Computed values

CsCl-type TlBr (Pm-3m)
functional: PBE
V/N: 33 Å³ per atom
measured: volume 31.52 Å³/atom (diffraction)

Yb₂CdS₄ thiospinel
functional: r2SCAN+D3
V/N: 24 Å³ per atom
measured: volume 24.24 Å³/atom (diffraction)

Li₂B₄O₇ (I4₁cd, tetragonal)
functional: LDA
V/N: 9 Å³ per atom
measured: volume 8.89 Å³/atom (diffraction)

cubic CaTiO₃ (Pm3̄m, cubic)
functional: PET-OMat (a learned potential that was trained on PBE), at its own relaxed structure and not DFT's
V/N: 12 Å³ per atom
measured: CaTiO3 (Pnma): volume 11.18 Å³/atom (diffraction)